HLE17 run on LiSrN in P4₂/mmc finished: theoretical direct gap Eg,dir = 1.604 eV
DD-RSH-CAM run on Mg₂CdZn₃S₆ in P3m1 finished: theoretical direct gap Eg,dir = 2.389 eV
HSE run on iron diboride in Pnma finished: theoretical direct gap Eg,dir = 1.419 eV
r²SCAN run on YAuSe₂ in R3̄m, in the YAuS₂ lattice finished: theoretical direct gap Eg,dir = 2.600 eV
GGA-PBEsol run on barium zinc oxysulfide in P6₃mc finished: theoretical direct gap Eg,dir = 2.344 eV
DD-RSH-CAM run on BeLiVO₄ in I4̄, (100) in-plane biaxial strain of +0.75% finished: theoretical direct gap Eg,dir = 7.550 eV
r2SCAN+SOC run on BeZn₄Se₃Te₂ in Imm2 finished: theoretical direct gap Eg,dir = 1.593 eV
HSE run on TiGeO₄ in I4₁/a, in the HfGeO₄ lattice finished: theoretical direct gap Eg,dir = 4.020 eV
HSE run on HfZrPtS₆ in P3m1 finished: theoretical direct gap Eg,dir = 2.059 eV
LDA run on Sr2AuN in R-3m, on the lattice of Ca2AuN finished: theoretical direct gap Eg,dir = 0.261 eV
HSE run on InGa₄P₅ in I4̄m2, in the InGa₄As₅ lattice finished: theoretical direct gap Eg,dir = 1.468 eV
evGW@r2SCAN run on CdZnSSe in Pmm2 finished: theoretical direct gap Eg,dir = 2.367 eV [observed: Cd0.5Zn0.5S0.5Se0.5 (wurtzite, P63mc): band gap 2.43 eV (film, 300 K, optical transmission)]